Calculated properties

r2SCAN+rVV10 gives Br1 N4 Rb1 in No. 139 a cell volume per atom of 25 Å³/atom.
r2SCAN gives Ac1 C1 Cl1 N2 in No. 11 a cell volume per atom of 17 Å³/atom.
r2SCAN predicts that CdGaAlTe4 (cadmium gallium aluminum telluride) in No. 82 has a cell volume per atom of 33 Å³/atom.
As measured, Rb2O (Fm-3m) has a volume of 25.52 Å³/atom (diffraction). r2SCAN+rVV10 gives Rb2O in Pnma a cell volume per atom of 23 Å³/atom.